First-principles data

Crystal, Space group, System, Method, Result, experimental value
Ge1 In2 Mg1 N4, I-42m, "Al-on-Mg substitution, 1 in 5", DFT (r2SCAN), lattice parameter a 4.795 Å; c 9.431 Å; average distance from the dopant site to its 4 nearest neighbors 1.945 Å; ΔV/V (per-atom volumes) -0.322 %, -
chalcopyrite silver aluminum sulfide, I-42d, "Ir-on-Al substitution, 1 in 8", DFT (r2SCAN), lattice parameter a 5.690 Å; c 10.50 Å; average distance from the dopant site to its 4 nearest neighbors 2.300 Å; ΔV/V (per-atom volumes) 0.084 %, -
tristrontium tungstate, P21/c, -, hybrid DFT (HSE06), lattice parameter a 5.814 Å; length of lattice vector b 6.060 Å; c 10.17 Å; interaxial angle β in the conventional cell 124.8 °, -
ordered Sn0.5Ge0.5Te, Cm, -, hybrid DFT (HSE06), lattice parameter a 7.858 Å; length of lattice vector b 4.317 Å; c 28.54 Å, -
Co1 La1 P2 Pd1, P4/nmm, -, DFT (r2SCAN), lattice parameter a 4.160 Å; c 9.397 Å; calculated density 7.478 g/cm3; average nearest-neighbor distance 2.491 Å; shortest interatomic distance 2.282 Å, -
ordered Mg2.5Zn0.5N2, Pmmn, "Si-on-N substitution (6-fold site), 1 in 16", DFT (r2SCAN), lattice parameter a 6.890 Å; length of lattice vector b 7.061 Å; c 5.215 Å; average distance from the dopant site to its 6 nearest neighbors 2.524 Å; ΔV/V (per-atom volumes) 4.478 %, -
In6 La1 Y1, P4/mmm, -, DFT (r2SCAN), lattice parameter a 4.694 Å; c 9.387 Å, -
Co4 Ni1 Pd1, P3m1, -, DFT-PBEsol, lattice parameter a 2.533 Å; c 12.13 Å; calculated density 9.873 g/cm3; average nearest-neighbor distance 2.433 Å; shortest interatomic distance 2.404 Å, -
Ni1 Pd1, -, "(001) film, about 9 Å thick ({311} on the underlying cubic axes)", DFT-PBEsol, lattice parameter a 2.663 Å; length of lattice vector b 8.765 Å; average nearest-neighbor distance 2.494 Å; vertical distance between the top and bottom atoms 7.138 Å, -
gadolinium zirconate pyrochlore, -, -, DFT-PBEsol, lattice parameter a 10.51 Å, "a = 10.525 Å (cubic pyrochlore, ceramic, X-ray diffraction)"
Cu2 Pt3 Ti1, P2/m, -, DFT (r2SCAN), lattice parameter a 3.934 Å; length of lattice vector b 3.609 Å; c 6.222 Å; calculated density 15.06 g/cm3; average nearest-neighbor distance 2.667 Å; average distance d_avg from Cu to the 12 nearest atoms 2.708 Å, -
Cd4 S1 Se2 Te1, Amm2, -, DFT-PBEsol, lattice parameter a 4.320 Å; length of lattice vector b 8.648 Å; c 12.21 Å; calculated density 5.587 g/cm3; average nearest-neighbor distance 2.597 Å; average distance d_avg from Cd to the 4 nearest atoms 2.649 Å, -
antiperovskite tetracobalt nitride, -, "Cd-on-Co substitution (12-fold site), 1 in 32", DFT (r2SCAN), lattice parameter a 3.718 Å; average distance from the dopant site to its 12 nearest neighbors 2.726 Å; ΔV/V (per-atom volumes) 1.006 %, -
Ga5AlAs3Sb3, P3m1, -, DFT (r2SCAN), lattice parameter a 4.168 Å; c 20.67 Å, -
Ga1 Ni9 Sc2, P4/mmm, "Zn-on-Ni substitution (site 3 of 4), 1 in 36", DFT (r2SCAN), lattice parameter a 3.668 Å; c 10.71 Å; average distance from the dopant site to its 12 nearest neighbors 2.625 Å; ΔV/V (per-atom volumes) 0.495 %, -
beta1-Cu3Al, Fm-3m, "Zr-on-Cu substitution (next to 8 Cu), 1 in 24", DFT (r2SCAN), lattice parameter a 5.859 Å; average distance from the dopant site to its 8 nearest neighbors 2.637 Å; ΔV/V (per-atom volumes) 3.959 %, -